DFT results

CsReCl6 (cesium rhenium chloride) (R-3m) (2 GPa) was studied in r2SCAN meta-GGA, where its cell volume per atom equals 27.8 Å^3/atom.
RbCoO6I (P312) was studied in r2SCAN meta-GGA (remark: doubtful: the run may have ended in a false, metastable or unconverged electronic or spin state), where its computed Eg equals 0.00 eV.
Within PET-MAD-S 1.6+D3(BJ) (machine-learned potential), Tl2O (R-3m) (+1.5% uniaxial strain along [11-20]) is found to have an energy relative to the unstrained structure of 0.754 meV per atom and a uniaxial stress (+ tensile, − compressive) of 0.662 GPa.
MgHg3Se4 (magnesium mercury selenide) (C2/m) was studied in r2SCAN meta-GGA, where its ΔEf equals -0.43 eV per atom.
Within HISS, 2H-NbSe2 (P63/mmc) (ε = +4.5% along [1-100], all other strain components zero) is found to have a computed Eg of 0.00 eV. When unstrained NbSe2 (P63/mmc) is measured, the band gap is 0 eV (a metal, no gap).
CsRbO8BrCl (R3m) was studied in MN12-SX, where its computed minimum direct band gap equals 6.178 eV and its median of the energy distribution of optical transitions equals 14.62 eV.
Within r2SCAN meta-GGA, PdS (palladium sulfide) (P63/mmc) is found to have a density of states within about 0.2 eV of the Fermi energy of 0.507 states/eV per atom.
Within HSE06+D3, Sn3Zr2SSe9 (P3m1) (+3% uniaxial strain along [11-20]) is found to have a unit cell dimension a of 3.790 Å, a c lattice constant of 31.27 Å, a theoretical density of 5.374 g/cc, an average nearest-neighbor distance of 2.659 Å, a minimum first-shell distance around Zr of 2.675 Å and a distance from Zr to its farthest first-shell neighbor of 2.705 Å.
the Ru-Rh compound RuRh8 (I4/mmm) (under biaxial strain of +1% in the (001) plane) was studied in GFN1-xTB (tight binding), where its cell volume per atom equals 14.4 Å^3/atom.
Within TPSSh, Rb2SbSeCl5 (I4mm) (sheared by +1.12% between the [110] and [001] axes) is found to have a computed Eg of 1.09 eV.
Within rVV10, C7H3IN4 (P21) is found to have a lowest ω_opt(Γ) (< 0 if imaginary) of 36.26 cm⁻¹.
Within DFT-LDA, Cd6STe5 (P3m1) is found to have a ΔEf of -0.39 eV per atom.
Within HSE06 hybrid DFT, BeTe (F-43m) (-1.2% uniaxial strain along [110]) is found to have a computed Eg of 2.54 eV. When unstrained BeTe (zinc blende, F-43m) is measured, the band gap is 2.8 eV (300 K, indirect, optical reflection).
Gd2S2Te (P-3m1) was studied in PBEsol+U+SOC, where its computed Eg equals 1.18 eV.
Within r2SCAN+rVV10, ZrSnPt2Se8 (zirconium tin platinum selenide) (Pm) is found to have a computed Eg of 0.83 eV.
Ge3Bi2Se3Te3 (R3m) was studied in PET-OMat-S (machine-learned potential) (remark: doubtful: it includes the strain energy of another functional's geometry), where its ΔEf equals -0.16 eV per atom.